Calculated properties

- Mo2S3Se (P-3m1), +2% biaxial strain in the (0001) plane: MACE-MPA-0+D3(BJ) (machine-learned potential) volume 18.9 Å³ per atom
- InGa3Sb4 (Pm): PET-MAD-S 1.6 (machine-learned potential) volume 30.4 Å³ per atom
- platinum nickel germanide (PtNiGe2) (P2_1/m), (001) biaxial strain, ε = +0.5%: PET-OMat-S (machine-learned potential) volume 15.4 Å³ per atom
- PNb2VO10 (Pm): SevenNet-0 (machine-learned potential) volume 14.2 Å³ per atom
- BaNiSTe (Pmm2): GGA-PBE volume 26.4 Å³ per atom
- WSSe (P3m1): rev-vdW-DF2 volume 19.2 Å³ per atom
- lead ruthenium tin oxide (PbRu2SnO6) (P4/mmm), under an applied pressure of 8 GPa: DFT-LDA volume 11.3 Å³ per atom
- SrPbHfTiO6 (I-4), (100) biaxial strain, ε = +1%: GGA-PBEsol volume 12.9 Å³ per atom
- tantalum niobium carbide (TaNbC) (P2/m), (001) biaxial strain, ε = -1%: PET-OMat-S (machine-learned potential) volume 14.0 Å³ per atom
- Ca2NF (P-3m1): PET-MAD-S 1.6 (machine-learned potential) volume 15.6 Å³ per atom
- Ga3Al3N5P (P3m1), +1% uniaxial strain along [1-100]: GGA-PBE volume 12.5 Å³ per atom
- calcium lead tin oxide (CaPbSn2O6) (P4/mmm): GGA-PBE volume 13.7 Å³ per atom
- indium gallium nitride (In2GaN3) (P-3m1), (10-10) biaxial strain, ε = +2.25%: PET-OMAD-S (machine-learned potential) volume 11.9 Å³ per atom
- stannite-type Cu2HgGeS4, (001) biaxial strain, ε = +1%: GGA-PBEsol volume 19.6 Å³ per atom; vs lab value: unstrained Cu2HgGeS4 (I-42m): volume 19.84 Å³/atom (diffraction)
- MnS (Fm-3m): CHGNet 0.3.0 (machine-learned potential) (remark: not the ground state) volume 17.1 Å³ per atom; vs lab value: volume 17.82 Å³/atom (diffraction)
- YSc2InN4 (I-4m2), +0.75% biaxial strain in the (001) plane: GGA-PBEsol volume 12.5 Å³ per atom